Calculated properties

Calculations on tetragonal NiCuIn₄ in P4/mmm (using the NiAgIn₄ cell parameters) with rMS-RPBEl yield an average DOS within approximately ±0.2 eV of the Fermi level of 0.390 states/eV per atom.
Calculations on trigonal TaWSi₂C₄ in P3m1 with DFT (PBEsol) (remark: without LO-TO splitting) yield a highest-frequency Γ mode without LO–TO splitting of 813 1/cm.
With TASK, we obtain for Mg5CdO6 in P-6m2 (on the lattice of Mg5ZnO6) an onset energy of strong light absorption (abs. coeff. 10/μm) of 6.872 eV, a spectral reflectance at 589 nm of 5.587 %, a refractive index at 589 nm of 1.619, an absorption index k at 589 nm of 0.000, a refractive index at 193 nm of 1.711 and an absorption index k at 193 nm of 0.130.
Calculations on rhombohedral ordered Cd₀.₂₅Zn₀.₇₅Se in R3m ((112̄0)-plane biaxial strain: +2.4%) with DFT (PBEsol) yield a calculated E_gap of 0.53 eV. Experimentally, Cd0.25Zn0.75Se (alloy, F-43m) has a band gap of 2.46 eV (film, 15 K, photoluminescence).
Calculations on L12 TaCo₃ with HSE12 (remark: without LO-TO splitting) yield a highest-frequency Γ mode without LO–TO splitting of 320 1/cm.
With DFT-LDA, we obtain for SnSi5C6 in P31m (remark: doubtful: it includes the strain energy of another functional's geometry) a formation energy from the elements of -0.03 eV atom⁻¹.
With MACE-MPA-0 (machine-learned potential), we obtain for HfTiLi2 in P4mm a C44 of 16.02 GPa, a Voigt-Reuss-Hill Poisson ratio ν_VRH of 0.293, an aggregate compressional wave velocity VP of 3.535 km s⁻¹, a shear sound speed (polycrystalline) of 1.913 km s⁻¹ and a Debye temperature from elastic wave velocities of 235.8 K.
With HSE06 hybrid DFT, we obtain for tetragonal Cu₄ZnGe₂ in P4/mmm (remark: doubtful: it includes the strain energy of another functional's geometry) a formation energy from the elements of 0.05 eV atom⁻¹.
With DFT (PBEsol), we obtain for CuPt-ordered InGaP2 in R3m (+1% biaxial strain in the (10-10) plane) a cell volume per atom of 23.0 Å³ per atom.
Calculations on cubic ordered Cs₀.₂₅Li₀.₇₅Br in Pm3̄m with DFT-LDA yield a Debye temperature from elastic wave velocities of 182.5 K.
With PBEsol+SOC, we obtain for cubic ZrRhP in F4̄3m a formation energy from the elements of -1.08 eV atom⁻¹.
With r2SCAN meta-GGA, we obtain for tetragonal Cs₂CaH₂F₂ in I4/mmm (at p = 2 GPa) (remark: without LO-TO splitting) a highest-frequency Γ mode without LO–TO splitting of 1020 1/cm.